Simulation summary

Calculations on Pb₂CdS₂Se [P-3m1, #164] (at 3 GPa) with DFT-r2SCAN yield a volume of 24.2 Å³/atom. With DFT-r2SCAN, we obtain for Cs₂Al₂As₂S [C2/m, #12] (at 8 GPa) a volume of 24.7 Å³/atom. With DFT-HSE06, we obtain for RbCdIrI4Cl2 [C2] a volume of 38.2 Å³/atom. Calculations on Ti₂AgCu [P4mm, #99] with DFT (LDA) yield a volume of 14.6 Å³/atom. Calculations on BaFe2Sb2 [I4/mmm] with PET-OMat-S (machine-learned potential) (remark: not the ground state) yield a volume of 23.7 Å³/atom. With TM, we obtain for ZnMoN₂ [P6₃/mmc, #194] a volume of 9.8 Å³/atom. Calculations on ScInPbBr₆ [P312, #149] with DFT (LDA) yield a volume of 32.4 Å³/atom. Calculations on NOClF4 [I4cm] (at 3 GPa) with HSE06+D3 yield a volume of 12.9 Å³/atom. With PBEsol+D3(BJ), we obtain for ordered GaTe₀.₅S₀.₅ [P6₃mc, #186] (ε_biax = +2.4% in the (0001) plane) a volume of 25.5 Å³/atom. With DFT-r2SCAN, we obtain for MoAlB₄ [Immm, #71] a volume of 8.6 Å³/atom. With optPBE-vdW, we obtain for MgLa₂TlN [P4/mmm, #123] a volume of 24.3 Å³/atom. With DFT-r2SCAN, we obtain for Y₂ZnGa₃ [P3m1, #156] a volume of 20.1 Å³/atom. Calculations on Cr₃Al [Pm-3n, #223] with HSEsol yield a volume of 11.3 Å³/atom. In the lab, NbAu2 (P6/mmm) shows a volume of 16.89 Å³/atom (diffraction). Calculations on NbAu₂ [P6/mmm, #191] with PBEsol+SOC yield a volume of 16.7 Å³/atom. Calculations on WCo₃Al₂ [P4/mmm, #123] (ε_biax = -1.5% in the (001) plane) with DFT-PBEsol yield a volume of 11.5 Å³/atom. Calculations on Al3AsSb2 [P63mc] with DFT-HSE06 yield a volume of 27.1 Å³/atom.